Simulation summary

Compound & Symmetry & System & measured & Functional & Result \\
\hline
Ta$_{3}$W$_{5}$ & Im$\bar{3}$m, cubic & oxygen at an interstitial site ($\mathrm{O_{i}}$) & - & DFT-r2SCAN & E$_{bind}$ (single O interstitial) 1.48 eV; effective volume of one added oxygen atom 8.3 Å^3; difference in total cell magnetic moment (with minus without one interstitial O atom) 0.00 μ_B \\
ScInO$_{3}$ & Ibca, orthorhombic & - & - & GLLB-SC & band gap calculated with the GLLB-SC functional 4.78 eV \\
Sc$_{7}$SbS$_{5}$(130) surface & Cmcm, orthorhombic & - & - & RPBE & energy of nitrogen adsorption with the revised Perdew–Burke–Ernzerhof (RPBE) functional -2.46 eV \\
Ti$_{4}$AlC$_{3}$ & P6$_{3}$/mmc, hexagonal & - & - & DFT-PBEsol & density ρ 4.47 g/cm³; energy above the lowest-energy combination of other phases 1 meV per atom; density of states at the Fermi level 0.25 per eV per atom \\
K$_{2}$ZnSe$_{2}$ & Ibam, orthorhombic & - & - & r2SCAN+rVV10 & bulk modulus 27 GPa \\
La$_{3}$Ir$_{2}$(11$\bar{2}$0) surface & R$\bar{3}$, rhombohedral & - & - & DFT-r2SCAN & workfunction 2.53 eV \\
CdZn$_{4}$S$_{5}$ & P3m1, trigonal & - & CdZn4S5 (alloy, F-43m): band gap 3.25 eV (film, 190 nm, optical absorption) & DFT-HSE06 & calculated bandgap energy 2.59 eV \\
Pd$_{2}$Te & Pnma, orthorhombic & - & - & r2SCAN+rVV10 & V/N 18.7 Å^3/atom \\